Computed values

r2SCAN+rVV10 gives Ba2PdGeO6 (Fm-3m) a modulus of rigidity of 98 GPa and an E-modulus of 245 GPa.
r²SCAN predicts that monoclinic Zn2Ga4Se5S3 (P21) has a cell volume per atom of 23 Å³/atom.
LDA gives La17ScZn17GeSi18 (Pmm2) a ρ of 6.02 g/cc, an E_compound − E_competing phases of 25 meV/atom and a DOS at EF of 0.77 per eV per atom.
r²SCAN predicts that trigonal Zr3TaC3Bi2 (P3m1) has a cell volume per atom of 18 Å³/atom.
HSE06 predicts that monoclinic ordered Mg0.8Zn0.2O (C2/m) has a calculated smallest valence-to-conduction band separation at the same k-point of 5.80 eV.
r²SCAN gives tetragonal PdAu3 (I4/mmm) a cell volume per atom of 17 Å³/atom.
r²SCAN predicts that barium tetragermanate-type BaSi4O9(10-10) (P321) has a surface energy γ of 3.0 J m-2.
r2SCAN+rVV10 predicts that MgZnBeTe3 (Cc) has a formation energy per atom of -0.6 eV atom⁻¹.
r2SCANh gives rhombohedral Bi12In19IrO48 (R-3) (non-spin-polarized) a cell volume per atom of 15 Å³/atom.
HSE06 predicts that La2TiO5 (C2/c) has a formation energy per atom of -3.5 eV atom⁻¹.
Experiment gives CsBr (Pm-3m) an ionisation energy of 7.29 eV (photoelectric threshold). r2SCAN+rVV10 predicts that rock-salt CsBr(100) (Fm-3m) has an ionization potential (IP) of 6.0 eV.
r²SCAN predicts that Hf4AsN4Te (P2/m) has a modulus of rigidity of 73 GPa and an E-modulus of 190 GPa.
r²SCAN gives hexagonal WCoP (P-62m) (remark: the magnetic order is undecided) a maximum atomic magnetic moment μ_max of 0.09 μB, a net magnetization of 0.03 T, a Fermi-level spin polarization magnitude of 14 % and an energy advantage of parallel spin alignment over the best alternative arrangement of 0.0 meV per magnetic atom.
r²SCAN gives tetragonal W5ReSi (P4/nmm) a formation energy per atom of -0.1 eV atom⁻¹.
r²SCAN gives trigonal KZr2N3 (P-3m1) a K0 of 138 GPa.
As measured, CaF2 (Fm-3m) has a volume of 13.50 Å³/atom (100 K, diffraction). HSE06 gives CaF2 (P42/mnm) a cell volume per atom of 16 Å³/atom.
derived from HSE06, and from the study of a defect (r2SCAN, against HSE06's band edges, with one trapped carrier's self-interaction removed) predicts that an antimony atom occupying a tellurium lattice site in monoclinic Rb3TlCu2Nb2O2Te6 (P21) has an energy distance of the dopant acceptor level from the valence or conduction band edge, whichever is closer of 0.77 eV.
r²SCAN predicts that hexagonal UAuSn (P63mc) has a cell volume per atom of 25 Å³/atom.
r2SCAN+rVV10 predicts that rhombohedral Y3Zr7Pt7Au3Pb7Sn3 (R3m) has a cell volume per atom of 23 Å³/atom.
HSE06 predicts that monoclinic ScSe2 (C2/m) has a calculated smallest valence-to-conduction band separation at the same k-point of 1.70 eV and a bandgap calculated with spin–orbit coupling (SOC) of 0.89 eV.
PBEsol predicts that rhombohedral Y16Zr21N40 (R-3m) has a magnetic moment per atom of 0.0 μB/atom.
r²SCAN gives a neutral nitrogen vacancy in rhombohedral SrLa3W3ReN12 (R3) (N-rich) an energy of formation of 0.7 eV.
HSE06 gives Cd4Se3S (I-42m) a calculated smallest valence-to-conduction band separation at the same k-point of 1.61 eV and a bandgap calculated with spin–orbit coupling (SOC) of 1.50 eV.
r²SCAN predicts that orthorhombic ordered Ga0.2Al0.8N(010) (Cmc21) has a surface energy γ of 2.3 J m-2.